Computed values

Zr6O3N in R32, ordered, space group R32, 50% unlike pairs; DFT (PBEsol); calculated band gap: 0.00 eV
Zn4S2SeTe in P3m1; Stillinger-Weber (force field); single-crystal elastic constant C44: 28.35 GPa; polycrystalline Poisson's ratio ν (Hill average): 0.337; longitudinal wave speed cL in a polycrystal: 5.504 km/s; speed of sound (shear waves, polycrystal): 2.731 km/s; θD from the mean sound velocity: 321.3 K
TaCoGa2 in Cmcm; vdW-DF2; electronic density of states near the Fermi level (within about 0.2 eV): 0.573 states/eV per atom
NbCo3NiAg in R3m; optPBE-vdW; electronic density of states near the Fermi level (within about 0.4 eV): 1.106 states/eV per atom; spin polarization around the Fermi energy: -37.45 %; maximum local spin moment: 0.761 Bohr magnetons
SrCaN4 in C2, at 6 GPa; hybrid DFT (HSE06); electronic density of states near the Fermi level (within about 0.2 eV): 0.369 states/eV per atom
YNiIn in P6_3/mmc; DFT (r2SCAN); ΔEf: -0.47 eV per atom
titanium dioxide(B); DFT (PBEsol); me*: 2.00 m₀ [measured: TiO2 (anatase, I41/amd): electron mass = 1 m_e (approximate)]
MgCo2Sn in P4/mmm; hybrid DFT (HSE06); calculated band gap: 0.00 eV
NiZnAs in Pmn21; DFT (PBEsol); average volume per atom: 14.3 A^3/atom
Al4NSb3 in Cm; TPSS; electronic density of states near the Fermi level (within about 0.2 eV): 0.124 states/eV per atom
Mo4Ag3O12 in Im-3; SevenNet-0 (machine-learned potential); lowest optical-branch frequency at the BZ center (negative for an imaginary mode): -368.8 cm^-1
Zr2Sn2S5Se3 in P3m1, under 8 GPa; HSE06+D3; calculated band gap: 0.72 eV
scheelite-type barium tungstate in I4_1/a, biaxial ε∥ = -1%, (100) plane; SevenNet-0 (machine-learned potential); average volume per atom: 17.5 A^3/atom
ordered Si2Se2.5S0.5 in C2/m; DFT (PBEsol); electronic density of states near the Fermi level (within about 0.2 eV): 0.256 states/eV per atom
Pd2CuAl4 in R-3m; DFT (r2SCAN); electronic density of states near the Fermi level (within about 0.2 eV): 0.289 states/eV per atom
Sr2Cu2SnGe3 in Amm2; optB88-vdW; electronic density of states near the Fermi level (within about 0.2 eV): 0.375 states/eV per atom
PuAl3 in R-3m, under uniaxial strain of +3.6% in the [11-20] direction; HISS (remark: not the ground state); magnetic moment per atom: 1.27 Bohr magnetons per atom
Sc5BiSe4 in Immm, +0.5% biaxial strain in the (001) plane; hybrid DFT (HSE06); electronic density of states near the Fermi level (within about 0.2 eV): 0.462 states/eV per atom
gallium(III) sulfide (Ga2S3) in I4_1md, under uniaxial strain of +2% in the [001] direction; PBE0; calculated band gap: 4.28 eV [measured: unstrained Ga2S3 (monoclinic, Cc): band gap = 3.05 eV (single crystal, 300 K, thermoreflectance)]
Pt2S3Te in P3m1; vdW-DF3-opt2; calculated band gap: 0.00 eV
Mg2Mn3S2Te3 in R3m; MACE-MPA-0 (machine-learned potential); average volume per atom: 29.0 A^3/atom
C5H6N2S4 in P-1, under 6 GPa; r2SCAN+D3(BJ); density: 2.154 g/cm^3; mean nearest-neighbour distance: 1.260 Å; average first-shell bond length around the S site: 1.602 Å
Mg3TeSe2 in Immm; WC; ΔEf: -1.16 eV per atom
Ba2Cu2BiAs in P-6m2; DFT-LDA; electronic density of states near the Fermi level (within about 0.4 eV): 0.237 states/eV per atom
Ag3Sn in Fm-3m; optB88-vdW; electronic density of states near the Fermi level (within about 0.2 eV): 0.221 states/eV per atom; avg. Fermi velocity vF: 11.62 10⁵ m/s
PdIn5 in P4/mmm; PET-OMat-S (machine-learned potential); shear modulus (VRH average): 12.47 GPa; E_VRH: 33.16 GPa; single-crystal elastic constant C11: 48.02 GPa; single-crystal elastic constant C12: 25.56 GPa; single-crystal elastic constant C13: 21.40 GPa; single-crystal elastic constant C33: 58.55 GPa
Heusler MnNi2Sb in Fm-3m; DFT-LDA; electronic density of states near the Fermi level (within about 0.2 eV): 0.558 states/eV per atom; avg. Fermi velocity vF: 4.530 10⁵ m/s; spin polarization around the Fermi energy: -7.34 %; maximum local spin moment: 3.334 Bohr magnetons
wolframite-type nickel molybdate, all spins aligned parallel; hybrid DFT (HSE06); maximum local spin moment: 1.691 Bohr magnetons [measured: NiMoO4 (C2/m): ordered moment = 1.45 μB (for Ni, 1.5 K, neutron powder diffraction)]
hafnium silicate (HfSiO4) in I4_1/amd, under uniaxial strain of -1.5% in the [110] direction; PET-OMAD-S (machine-learned potential); strain energy per atom: 1.193 meV per atom; uniaxial stress (tension positive): -2.369 GPa
Mn4FeAl2O in P-3m1; DFT (PBEsol); unit cell dimension a: 2.630 Å; cell parameter along the c axis: 14.70 Å; density: 6.515 g/cm^3; mean nearest-neighbour distance: 2.306 Å
β-W-type Nb3In; rev-vdW-DF2; electronic density of states near the Fermi level (within about 0.2 eV): 1.597 states/eV per atom
ordered Ga0.2Al0.8Sb in I-4m2; DFT (r2SCAN); bulk modulus B: 56 GPa